Na4SeSO8 in F222 (-3.6% uniaxial strain along [100], other dimensions held) was studied in DFT (r2SCAN), where its conduction-band effective mass equals 0.65 mₑ.
Within SevenNet-0 (machine-learned potential), vacancy-ordered double perovskite Cs₂PtI₆ ((111) in-plane biaxial strain of +2.4%, no out-of-plane cell relaxation) is found to have a strain energy of 2.657 meV per atom and a mean biaxial stress (tension positive) of 0.392 GPa.
Within PET-MAD-S 1.6 (machine-learned potential), ordered Si₀.₂₅Ge₀.₇₅ in P-4m2, tetragonal ((001) biaxial strain, ε = -3%) is found to have a strain energy of 15.34 meV per atom and a mean biaxial stress (tension positive) of -3.922 GPa.
YbH2 in Pnma (-2% uniaxial strain along [100]) was studied in DFT-PBEsol (remark: doubtful), where its a-axis length equals 5.514 Å and its unit cell dimension b equals 3.501 Å. In experiments on YbH2 (Pnma), a = 5.871, b = 3.561, c = 6.763 Å (diffraction, on the paper's own axes).
Within rVV10, ordered W₀.₂₅Mo₀.₇₅O₃ in Pm, monoclinic ((001) biaxial strain, ε = -1.2%) is found to have an a-axis length of 3.860 Å, a unit cell dimension b of 3.686 Å, a c of 14.43 Å, a theoretical density of 5.369 g/cm3, an average nearest-neighbour interatomic distance of 1.782 Å and a shortest W–X distance (X in the first shell) of 1.710 Å.
In₃BP₄ in P-43m, cubic (at 1.5 GPa) was studied in DFT-PBE, where its V/N equals 21.5 A^3/atom.
Nb3VSe8 in P3m1 was studied in PBE+D3(BJ), where its V/N equals 20.3 A^3/atom.
the indium gallium aluminum nitride In₂GaAl₃N₆ in Cm, monoclinic ((001) biaxial strain, ε = +0.75%) was studied in DFT-PBE, where its a-axis length equals 12.21 Å, its unit cell dimension b equals 3.298 Å, its c equals 7.762 Å, its theoretical density equals 5.104 g/cm3, its average nearest-neighbour interatomic distance equals 1.959 Å and its shortest In–X distance (X in the first shell) equals 2.120 Å.
Fe3CoPt3 in Cm was studied in PET-OMat-S (machine-learned potential), where its formation energy equals -0.13 eV per atom.
1T-HfSe₂ in P-3m1, trigonal was studied in PBE+D3(BJ), where its theoretical density equals 7.667 g/cm3, its average nearest-neighbour interatomic distance equals 2.670 Å, its a-axis length equals 3.719 Å, its c equals 6.084 Å and its average distance from the Hf site to its 6 nearest neighbors equals 2.670 Å. Experimentally, it has a density of 7.46 g/cm³ and a = 3.747 Å.
Within DFT-PBEsol, a two-dimensional structure of Sn₂Pt₂S₄Te₃Se (uniaxially strained by +3% along a shortest lattice vector) is found to have a strain energy of 6.296 meV per atom and a 2D uniaxial stress σ (positive in tension) of 1.725 N/m.
Within DFT-PBEsol, intermetallic Y₂Ni₈GaAl in Cmmm, orthorhombic ((010) biaxial strain, ε = +0.5%) is found to have a DOS within ~0.4 eV of EF of 0.668 states/eV per atom, a strain energy of 0.618 meV per atom and a mean biaxial stress (tension positive) of 1.415 GPa.
rocksalt LiCl was studied in DFT (LDA), where its conduction-band effective mass equals 0.45 mₑ.
Within r2SCAN+rVV10, the scandium indium aluminum nitride Sc₃InAlN₅ in R3m, rhombohedral is found to have a harmonic mean of the directional hole effective masses of 0.626 mₑ.
WZrS₃Se in P3m1, trigonal (at 2 GPa) was studied in rev-vdW-DF2, where its relative volume change equals -4.439 %.
Th3Si2 in P4/mbm was studied in r2SCAN+SOC, where its V/N equals 25.7 A^3/atom. In the lab, Th3Si2 (P4/mbm) shows a volume of 25.50 Å³/atom (diffraction).
Pb₂Si₃C₅ in Cm, monoclinic was studied in PET-OMat-S (machine-learned potential), where its incompressibility equals 149 GPa.
the platinum palladium silicide PtPdSi₂ in Pmn2₁, orthorhombic ((001) biaxial strain, ε = -3%) was studied in LAK, where its DOS within ~0.2 eV of EF equals 0.239 states/eV per atom.
Within PET-OMat-S (machine-learned potential), Ru2GeSi in P21 (remark: without LO-TO splitting) is found to have a highest-frequency Γ mode without LO–TO splitting of 409 cm^-1.
Pt6GeSi2 in P-6 was studied in SCAN (remark: doubtful: it includes the strain energy of another functional's geometry), where its formation energy equals -0.63 eV per atom.
Within DFT (r2SCAN), the silver manganese tantalum oxide AgMnTaO₄ in P4₃22, tetragonal is found to have a net spin moment of 0.00 μB per atom.
Within PW91, T′-phase La₂CuO₄ (remark: doubtful) is found to have a DOS within ~0.2 eV of EF of 0.118 states/eV per atom.
Within CHGNet 0.3.0 (machine-learned potential), Mo is found to have a V/N of 15.9 A^3/atom. When it is measured, the volume is 15.59 Å³/atom (diffraction).
IF₃ in Cmc2₁, orthorhombic (shear strain of +4.5% between the [001] and [010] directions) was studied in DFT (LDA), where its calculated minimum direct band gap equals 1.636 eV.